Calculated properties

crystal	space group	case	expt.	method	remark	result
cubic perovskite strontium zirconium trioxide	-	-	density = 5.48 g/cm³ (cubic, theoretical density)	r2SCAN	-	density 5.28 g/cm³; energy above competing phases 51 meV/atom; cohesive energy 6.73 eV/atom
rhombohedral silver tin chloride (Ag2SnCl6)	R-3	-	-	r2SCAN+rVV10	-	volume 24 Å³ per atom
monoclinic Sr4NiPd3B4N4	Pm	-	-	r2SCAN	-	surface energy of the lowest termination of the easiest face 0.58 J/m²; work function of the lowest termination of the easiest face 3.11 eV
rhombohedral barium orthotellurate	R-3	-	-	r2SCAN+rVV10	-	computed band gap 3.3 eV
rhombohedral Zr9SiAs8	R-3	-	-	r2SCAN	-	net magnetic moment 0.0 μB per atom
Hf2(BO4)(PO4)	I-4	-	-	r2SCAN	-	shear modulus 122 GPa; Young's modulus 318 GPa
trigonal titanium tantalum tin carbide (TiTa2Sn2C2)	P-3m1	-	-	r2SCAN	-	net magnetic moment 0.0 μB per atom
Bi2Te3-type In2Te3	R-3m	-	-	r2SCAN+rVV10	-	net magnetic moment 0.0 μB per atom
tetragonal zinc gallium oxide (Zn13Ga2O16)	I4/mmm	(310) slab	-	r2SCAN	may be polar	surface energy 1.1 J/m²
triclinic lutetium hafnium oxide (Lu8Hf6O23)	P1	spin-unpolarized	-	r2SCAN	-	density 9.92 g/cm³; cohesive energy 7.49 eV/atom
orthorhombic AcBO3	Pnma	-	-	r2SCAN	-	mean surface energy of the equilibrium shape 0.88 J/m²; share of the equilibrium shape on its main form of face 30 %; flatness of the equilibrium shape 1.3; elongation of the equilibrium shape 1.01; sphericity of the equilibrium shape 0.92; formation energy of a 5 nm particle -3.269 eV per atom
Ni7Cu4Si	Pmmm	-	-	r2SCAN	-	shear modulus 81 GPa; Young's modulus 215 GPa
CrNiB3	Cmcm	(150) surface	-	r2SCAN	-	surface energy 2.2 J/m²
orthorhombic BaCu4Se2S	Cmcm	-	-	r2SCAN	-	formation energy -0.7 eV per atom
tetragonal Mg2Pt7Au intermetallic	P4/mmm	(113) slab	-	r2SCAN	-	surface energy 1.6 J/m²
orthorhombic SrMgPd intermetallic	Pnma	-	-	r2SCAN	-	shear modulus 21 GPa; Young's modulus 54 GPa
triclinic lanthanum magnesium tin oxide (La10Mg4Sn5O30)	P-1	-	-	r2SCAN	-	volume 13 Å³ per atom
pure-silica chabazite (silicon(IV) oxide)	R-3m	-	SiO2 (P3221): volume = 12.56 Å³/atom (diffraction)	r2SCAN	-	volume 22 Å³ per atom
orthorhombic Ac3GeSe2	Immm	-	-	r2SCAN	-	bulk modulus 60 GPa
orthorhombic titanium chromium carbide (Ti3CrC4)	Cmmm	-	-	r2SCAN	the magnetic order is undecided	largest atomic moment 1.72 μB; magnetisation 0.26 T; size of the spin polarisation at Fermi level 44 %; lead of parallel spins over the best other order 5 meV per magnetic atom
monoclinic W3Ni4Pd4 intermetallic	C2/m	(31-2) slab, spin-unpolarized	-	r2SCAN	-	work function 5.0 eV
rhombohedral calcium iron oxide (Ca2Fe6O11)	R32	(0001) slab	-	r2SCAN+U	may be polar	surface energy 1.4 J/m²
rhombohedral lead fluoride (PbF3)	R-3	-	-	HSE06+D3	-	computed band gap 3.9 eV
orthorhombic sodium metatantalate	Pnma	-	density = 7.127 g/cm³ (single crystal)	r2SCAN	-	density 7.15 g/cm³; energy above competing phases -56 meV/atom; cohesive energy 6.41 eV/atom